Computed values

Within SevenNet-0 (machine-learned potential), intermetallic CuAuSn8 in C222, #21 is found to have a volume of 25.5 Å³ per atom.
CaPd2Ge2 (calcium palladium germanide) in I4/mmm, #139 was studied in PBEsol, where its volume equals 18.4 Å³ per atom.
Within PET-OMAD-S (machine-learned potential), Pb2SbTaO6 in P4/mmm, #123 (at 8 GPa) is found to have a volume of 13.4 Å³ per atom.
Within r2SCAN, V2MnCoSb2 in R3m is found to have a volume of 16.1 Å³ per atom.
TaNbN2 in P3m1 was studied in PBEsol, where its volume equals 12.8 Å³ per atom.
SnGeTe2 in P4/mmm, #123 was studied in LDA, where its volume equals 27.6 Å³ per atom.
Within rev-vdW-DF2, TaNbSeSTe2 in P3m1, #156 (at 4 GPa) is found to have a volume of 22.1 Å³ per atom.
Within SevenNet-0 (machine-learned potential), GeSiO4 in C2221, #20 is found to have a volume of 15.4 Å³ per atom.
Within PET-OMat-S (machine-learned potential), In2GaAl3N6 (indium gallium aluminum nitride) in Cm, #8 is found to have a volume of 12.5 Å³ per atom.
antiperovskite La3AlN in Pm-3m, #221 was studied in PET-MAD-S 1.6 (machine-learned potential), where its volume equals 26.1 Å³ per atom.
Within PBE, CsCl-type AlIr is found to have a volume of 13.7 Å³ per atom.
Within PET-MAD-S 1.6+D3(BJ) (machine-learned potential), Ge3Si3N8 in Pm, #6 (biaxially strained by -1% in the (001) plane) is found to have a volume of 11.1 Å³ per atom.
Al8Te4Se3S in P3m1, #156 was studied in PET-MAD-S 1.6+D3(BJ) (machine-learned potential), where its volume equals 27.5 Å³ per atom.
MgZnTe2 (magnesium zinc telluride) in Cm, #8 was studied in PBE+D3, where its volume equals 31.2 Å³ per atom.
Within LDA, intermetallic W2Rh3Co3 in Amm2, #38 (remark: doubtful) is found to have a volume of 12.4 Å³ per atom.
In2Ga2P3Sb in Amm2, #38 was studied in LDA, where its volume equals 24.5 Å³ per atom.
RbCdSb in P4/nmm was studied in PET-OMAD-S (machine-learned potential), where its volume equals 33.0 Å³ per atom.
Within PBEsol, WMo3N4 in Fmm2 (-0.8% uniaxial strain along [010]) is found to have a volume of 9.9 Å³ per atom.
Sr3Mg3N4 (strontium magnesium nitride) in P2/m, #10 was studied in r2SCAN, where its volume equals 18.3 Å³ per atom.
Within PET-OMAD-S (machine-learned potential), Pt3Sb (platinum antimonide) in I4/mmm, #139 is found to have a volume of 16.5 Å³ per atom.
Mn3PtN (manganese platinum nitride) in R-3m, #166 was studied in PBEsol, where its volume equals 11.0 Å³ per atom. In experiments on Mn3PtN (Pm-3m), the volume is 12.53 Å³/atom (diffraction).
FeGa3 in P42/mnm was studied in PBE, where its volume equals 16.1 Å³ per atom. As measured, FeGa3 (P42/mnm) has a volume of 16.12 Å³/atom (diffraction).
W2S3Se in P-3m1, #164 was studied in r²SCAN+D3(BJ), where its volume equals 18.6 Å³ per atom.
Within PBEsol, Ag5As (silver arsenide) in R32, #155 (biaxially strained by -1.6% in the (0001) plane) is found to have a volume of 16.7 Å³ per atom.